| Crystal | Space group | experiment | Method | Remark | Result |
|---|---|---|---|---|---|
| rhombohedral ordered Mg₀.₈Zn₀.₂Se | R3m, No. 160 | - | QSGW with the vertex | - | fundamental gap from vertex-corrected quasiparticle self-consistent GW 3.91 eV; E_g^dir (QSGW + vertex) 3.91 eV |
| Bi2MoO6 | C2/m | Bi2MoO6 (γ, Pca21): density = 8.26 g/cm³ (observed density) | r2SCAN+rVV10 | - | crystallographic density D_x 8.31 g/cm³; formation energy ΔE_cp relative to the most competing phases 28 meV atom⁻¹; cohesion energy 4.88 eV per atom |
| perovskite rubidium calcium hydride | - | volume = 18.80 Å³/atom (diffraction) | DFT-r2SCAN | - | atomic volume 18.4 Å³ per atom |
| orthorhombic strontium zirconium trioxide | Cmcm, No. 63 | - | DFT-r2SCAN | no self-trapped carrier was found | energy gain on self-trapping of an excess electron 0.00 eV |
| orthorhombic MnTiSi₂ | Pbam, No. 55 | - | DFT-r2SCAN | - | atomic volume 13.2 Å³ per atom |
| AcPt3 | P63/mmc | - | DFT-r2SCAN | - | shear modulus G 53 GPa; Young's modulus (Y) 144 GPa |
| tetragonal calcium wolframate | I4₁/a, No. 88 | - | an estimate of Ce³⁺'s light (r2SCAN+U ΔSCF and a learned potential's force constants) | - | estimated Stokes shift of the Ce³⁺ emission 0.46 eV; estimated bandwidth of each component of the Ce³⁺ emission doublet at 300 K 300 meV |
| chalcopyrite cadmium silicon diarsenide | - | - | r2SCAN+D4 | - | magnetic moment 0.00 μB/atom |